Computed values

Within DFT (r2SCAN), K3LaBr6 (C2/m) is found to have a lattice constant a of 14.08 Å, a cell length b of 8.353 Å, a unit cell dimension c of 8.202 Å, a density of 3.058 g/cc, an average nearest-neighbor distance of 3.038 Å and a cell angle beta (conventional cell) of 124.1 °.
InAl2As3 (Imm2) (ε_biax = -3.6% in the (001) plane, all other strains zero) was studied in GFN1-xTB (tight binding), where its min. optical phonon freq. at Γ (imag. as negative) equals -52.17 cm^-1.
Experiment gives MgV2O6 (C2/m) a volume of 11.28 Å³/atom (diffraction). MgV2O6 (C2/m) was studied in DFT-PBEsol, where its atomic volume equals 13.2 A^3/atom.
Pt2AgGa (Fmmm) was studied in r2SCAN+D3(BJ)-ATM, where its electronic DOS in a window of about ±0.4 eV centered on the Fermi energy equals 0.245 states/eV per atom.